DFT results

| Compound | Space group | Case | Theory | Remark | Result | experiment |
|---|---|---|---|---|---|---|
| α-PbO2-type GeO2 | Pbcn | -3% biaxial strain in the (010) plane | LDA | - | strain energy per atom 23.81 meV/atom; average in-plane stress (tensile positive) -14.02 GPa | - |
| BaPb₂P₂O₈ | R3m | - | LDA | - | calculated band gap 3.52 eV | - |
| BaMg₂Si₂O₇ | C2/c | uniaxial [100] strain of -1% | r²SCAN+D3(BJ)-ATM+SOC | - | cell volume per atom 12.9 Å3/atom | unstrained BaMg2Si2O7 (C2/c): volume = 13.19 Å³/atom (diffraction) |
| C₅H₅NO₃S | P2₁/c | - | HSE06+D3(BJ) | - | softest optical mode frequency at q = 0 (negative if unstable) 19.80 cm^-1 | - |
| intermetallic MgCoCuZn | Pmmm | - | SevenNet-l3i5 (machine-learned potential) | - | softest optical mode frequency at q = 0 (negative if unstable) 110.2 cm^-1 | - |
| intermetallic Co₄Fe | R3̄m | - | PBEsol | - | cell volume per atom 10.6 Å3/atom | - |
| Sr2SnGeP4 | I-4 | - | GLLB-SC | - | CBM effective mass 0.60 m_e | - |
| Pb3ZrTi2O9 | Cmmm | at 6 GPa | PBEsol | - | harmonic average of the effective mass of holes over crystal directions 0.429 m_e | - |
| intermetallic NiCoAl₂ | P4/mmm | - | WC | - | cell volume per atom 11.6 Å3/atom | - |
| BaPbCu₂Se₂F₂ | P4mm | - | HSE06 | - | energy at which optical absorption first reaches 10 per micrometre 2.372 eV; optical reflectivity at a wavelength of 589 nm 29.21 %; real part of the complex refractive index at 589 nm 3.352; optical constant k at λ = 589 nm 0.038; real part of the complex refractive index at 193 nm 2.330; optical constant k at λ = 193 nm 1.937 | - |
| intermetallic Ni₉ZnBi₂ | P4/mmm | constrained to the Ni₉ZnSb₂ lattice | PBEsol | - | bulk modulus B 225 GPa | - |
| InGeBi | Cm | constrained to the InGeSb lattice | HISS | - | density of states within about 0.2 eV of the Fermi energy 0.311 states/eV per atom | - |
| palladium aluminum fluoride (PdAl₂F₈) | C2/m | - | HSE12s | doubtful: a missing or small moment may come from starting with too little spin, or none | calculated minimum vertical band gap 3.018 eV | - |
| magnesium indium telluride (MgIn₂Te₄) | Ama2 | - | PBEsol | - | formation energy -0.42 eV atom⁻¹ | - |
| intermetallic Hf₂ZnAl | Pmmm | - | r2SCAN | - | crystal density 10.27 g/cc; average nearest-neighbor distance 2.915 Å; length of lattice vector a 3.019 Å; unit cell dimension b 3.968 Å; lattice constant c 6.067 Å; average of the 12 shortest interatomic distances from the Hf site 2.954 Å | - |
| intermetallic Y₂ScNi₉ | R3̄m | - | PBEsol | - | density of states within about 0.4 eV of the Fermi energy 0.998 states/eV per atom; DOS spin polarization near EF -4.82 %; largest single-site spin moment (m_max) 0.071 Bohr magnetons | - |
| YB₂C | Pmma | - | PET-OMat-S (machine-learned potential) | - | bulk modulus B 161 GPa | - |
| intermetallic Gd₂NiZn₃ | Pmm2 | - | PBEsol | - | density of states within about 0.2 eV of the Fermi energy 0.823 states/eV per atom; DOS spin polarization near EF 2.42 %; largest single-site spin moment (m_max) 6.858 Bohr magnetons | - |
| intermetallic BaCaPb | P4/nmm | - | PBEsol | doubtful: the gap is so narrow that the bands may be inverted | CBM effective mass 0.09 m_e | - |
| LiH3NBr | P21 | on the lattice of LiH3NI | r²SCAN+D3(BJ) | - | CBM effective mass 0.47 m_e | - |
| MgSnP₂O₈ | C2/m | - | LDA | doubtful: it includes the strain energy of another functional's geometry | formation energy -2.52 eV atom⁻¹ | - |
| NaCaTlGe | F-43m | - | PET-OMat-S (machine-learned potential) | - | isotropic shear modulus μ (Hill approximation) 14.70 GPa; Young's modulus E in the Hill approximation 38.02 GPa; elastic stiffness coefficient c11 50.78 GPa; elastic stiffness coefficient c12 20.51 GPa; elastic stiffness coefficient c44 14.42 GPa; Poisson's ratio (Hill) 0.293 | - |
| Mg2GaN | R-3m | - | LDA | without LO-TO splitting | highest phonon wavenumber at q = 0 (without LO–TO splitting) 540 cm^-1 | - |
| hafnium titanium cobalt silicide (HfTiCoSi₂) | I4̄m2 | - | r2SCAN | doubtful | softest optical mode frequency at q = 0 (negative if unstable) -104.3 cm^-1 | - |